With r2SCAN+rVV10, we obtain for B2 LiAu an electronic density of states near the Fermi level (within about 0.2 eV) of 0.222 states/eV per atom.

With DFT-PBEsol, we obtain for Cd4ZnHgTe6 [Pm] (+2.25% uniaxial strain along [010]) a reciprocal of the direction-averaged inverse hole effective mass of 0.113 m_0, an E_strained − E_unstrained of 2.105 meV per atom and a uniaxial stress (tension positive) of 0.903 GPa.

Calculations on WNbO4 [No. 187] (-3% (0001) biaxial strain, out-of-plane dimension fixed) with PBE+D3(BJ) yield an electronic density of states near the Fermi level (within about 0.2 eV) of 0.428 states/eV per atom and a half-trace of the in-plane stress tensor (compression negative) of -20.88 GPa.

Calculations on WP [P-6m2] (+3% biaxial strain in the (0001) plane, other dimensions held) with TPSS yield an electronic density of states near the Fermi level (within about 0.2 eV) of 0.456 states/eV per atom and a Fermi velocity averaged over the Fermi surface of 5.962 10⁵ m/s.

Calculations on ZrTi6N7 [No. 166] with PET-OMAD-S (machine-learned potential) yield an elastic stiffness constant C44 of 195.8 GPa, a Poisson's ratio (Hill) of 0.253, an aggregate compressional wave velocity VP of 9.040 km/s, a transverse elastic wave velocity in the polycrystal of 5.195 km/s and an elastic Debye temperature θD of 807.5 K.

With DFT-PBEsol, we obtain for β-NaFeO2-type LiInSe2 (-3% (010) biaxial strain, out-of-plane dimension fixed) a wavenumber of the lowest-lying optical phonon at the Brillouin zone centre (negative if imaginary) of 35.89 1/cm, an ε∞ (isotropic average) of 6.079 and a n_avg (long-wavelength limit, mean over directions) of 2.466. As measured, LiInSe2 (Pna21) has a refractive index of 2.2988 (single crystal, at 2000 nm, greatest principal value, as-grown crystal, n_Z).

Calculations on baddeleyite-type TiO2 with GLLB-SC yield a reciprocal of the direction-averaged inverse hole effective mass of 1.332 m_0. When TiO2 (anatase, I41/amd) is measured, the hole mass is 0.8 m_e.

Calculations on Ge3Si [No. 156] (+3.6% shear, axes [1-100] and [0001]) with PBE0 (remark: doubtful: the step to a band edge, which was taken from another method's bands, may not hold here) yield a calculated energy band gap of 1.2 eV.

With SevenNet-l3i5 (machine-learned potential), we obtain for TiNbO4 [No. 65] a volume per atom of 11 Å^3/atom.

Calculations on Ba2ZrSnO6 [No. 123] with DFT-PBEsol yield a wavenumber of the lowest-lying optical phonon at the Brillouin zone centre (negative if imaginary) of 83.46 1/cm, an ε∞ (isotropic average) of 4.768, a n_avg (long-wavelength limit, mean over directions) of 2.184 and a birefringence n∥ − n⊥ relative to the optic axis of 0.005.

With DFT-PBEsol, we obtain for tetragonal BaO2 [No. 139] (under biaxial strain of -0.8% in the (100) plane) (remark: without LO-TO splitting) a highest optical phonon frequency at Γ of 926 1/cm. In the lab, unstrained BaO2 (I4/mmm) shows a highest zone-centre phonon of 843 cm⁻¹ (powder, Raman).

With DFT (LDA), we obtain for CdMgAsCl [P3m1] an E_f of -0.6 eV atom⁻¹.

Calculations on PtCoNi2Si8 [No. 8] with DFT-PBE yield an electronic density of states near the Fermi level (within about 0.4 eV) of 0.201 states/eV per atom.

With DFT-PBEsol, we obtain for InCu7O4 [No. 12] a Voigt–Reuss–Hill shear modulus of 7.10 GPa, an aggregate Young's modulus Y (VRH) of 20.77 GPa, a Poisson's ratio (Hill) of 0.462, an aggregate compressional wave velocity VP of 4.000 km/s and an elastic Debye temperature θD of 151.1 K.

Calculations on BaSrHfSnO6 [No. 84] with SevenNet-l3i5 (machine-learned potential) yield an E_f of -2.8 eV atom⁻¹.

With SevenNet-l3i5 (machine-learned potential), we obtain for ZnSiPSb [I212121] a volume per atom of 23 Å^3/atom.

With rev-vdW-DF2, we obtain for AlBP2 [No. 187] a D_calc of 2.027 g/cc, an average nearest-neighbor distance of 2.104 angstrom, a lattice parameter along the a axis of 3.644 angstrom, a cell length c of 7.106 angstrom and an avg. NN distance at the Al site (3 neighbors) of 2.104 angstrom.

Calculations on LaScB6C6 [No. 160] with rev-vdW-DF2 yield an electronic density of states near the Fermi level (within about 0.4 eV) of 0.231 states/eV per atom.

Calculations on Ti6AlSiC4 [No. 187] (under biaxial strain of +1% in the (0001) plane) with PET-OMAD-S (machine-learned potential) yield an E_strained − E_unstrained of 2.733 meV per atom and a half-trace of the in-plane stress tensor (compression negative) of 3.551 GPa.

With DFT-PBEsol, we obtain for RbOH [P21/m] (-0.75% biaxial strain in the (010) plane) (remark: doubtful) a reciprocal of the direction-averaged inverse hole effective mass of 1.850 m_0.

With Vashishta (force field), we obtain for wurtzite InP [No. 186] (-3% (11-20) biaxial strain, out-of-plane dimension fixed) an E_strained − E_unstrained of 21.63 meV per atom and a half-trace of the in-plane stress tensor (compression negative) of -4.668 GPa.

Calculations on a free-standing 2D crystal of Sb2SSeI2 with HSE06@PBE yield a calculated energy band gap of 2.3 eV.

Calculations on Nb2V2CN3 [No. 65] with DFT (r2SCAN) yield an electronic density of states near the Fermi level (within about 0.2 eV) of 0.547 states/eV per atom.

Calculations on a free-standing 2D crystal of BiSbTe3 with vdW-DF-cx (remark: doubtful) yield an ionisation energy of 5.1 eV.

Calculations on theta-TaN [No. 187] (+3% (0001) biaxial strain, out-of-plane dimension fixed) with DFT-PBE yield an electronic density of states near the Fermi level (within about 0.2 eV) of 0.039 states/eV per atom, an E_strained − E_unstrained of 47.25 meV per atom and a half-trace of the in-plane stress tensor (compression negative) of 21.64 GPa.

Calculations on RbPbBr3 [No. 221] (at the lattice parameters of RbCdBr3) with DFT-PBEsol yield an average nearest-neighbor distance of 2.951 angstrom and an avg. NN distance at the Pb site (6 neighbors) of 2.725 angstrom.

With MACE-MPA-0 (machine-learned potential), we obtain for antiperovskite Sr3PbO a volume per atom of 28 Å^3/atom. In experiments on it, the volume is 27.32 Å³/atom (diffraction).

Calculations on GeSiCSn [No. 156] with DFT (r2SCAN) yield an electronic density of states near the Fermi level (within about 0.2 eV) of 0.199 states/eV per atom.

Calculations on isoferroplatinum (Pt3Fe) with DFT-PBE (remark: not the ground state) yield a D_calc of 17.84 g/cc, an average nearest-neighbor distance of 2.763 angstrom, a lattice parameter along the a axis of 3.908 angstrom and an avg. NN distance at the Fe site (12 neighbors) of 2.763 angstrom. As measured, it has a density of 18.41 g/cm³ (isoferroplatinum, calculated from X-ray cell) and a = 3.864 Å (diffraction).

Calculations on LaLuF6 [No. 10] (+1.6% strain applied along the [010] axis) with DFT-PBE yield a lattice parameter along the a axis of 4.482 angstrom, a cell parameter along the b axis of 4.115 angstrom, a cell length c of 6.969 angstrom, a D_calc of 5.529 g/cc, an average nearest-neighbor distance of 2.270 angstrom and a minimum first-shell coordination distance d_min of La of 2.241 angstrom.

Calculations on Na2Mn3O4 [C2/c] with DFT (r2SCAN) yield a maximum local spin moment of 4.400 μB.

Calculations on chalcopyrite AgGaSe2 [I-42d] with MACE-MPA-0 (machine-learned potential) (remark: without LO-TO splitting) yield a highest optical phonon frequency at Γ of 215 1/cm. As measured, it has a highest zone-centre phonon of 254.8 cm⁻¹ (Raman scattering).